Calculated properties

* ULa2O6 (No. 12): r2SCAN volume 14 Å³/atom
* kermesite (Sb2OS2) (P-1): PBE volume 24 Å³/atom [experiment: volume = 22.01 Å³/atom (diffraction)]
* HoCs3Te3 (No. 12): PBE volume 55 Å³/atom
* Mn2PrNaO6 (No. 44): r2SCAN volume 10 Å³/atom
* tetragonal Na3SbS4 (P-421c): PBE volume 24 Å³/atom [experiment: volume = 23.39 Å³/atom (diffraction)]
* CrLaSe3 (No. 62): r2SCAN volume 23 Å³/atom
* Rh3Ti2Hf3 (No. 193): r2SCAN volume 17 Å³/atom
* NbLaSe2Br5 (No. 22): r2SCAN+D4 volume 34 Å³/atom
* NiSi3P4 (No. 5): PBE volume 18 Å³/atom [experiment: NiSi3P4 (I-42m): volume = 17.22 Å³/atom (diffraction)]
* Ga2TcGe (No. 31): r2SCAN volume 18 Å³/atom
* CuCs2SbBr6 (No. 160): HSEsol volume 35 Å³/atom
* VLiO2 (No. 63): r2SCAN+U volume 9 Å³/atom
* NiMgTl2Cl6 (No. 123): r2SCAN+rVV10 volume 23 Å³/atom
* Ni3V2Ta4Si3 (No. 38): r2SCAN volume 13 Å³/atom
* YWO4Br (C2/m): r2SCAN volume 18 Å³/atom
* SrCrTeO6 (C2): r2SCAN+U volume 14 Å³/atom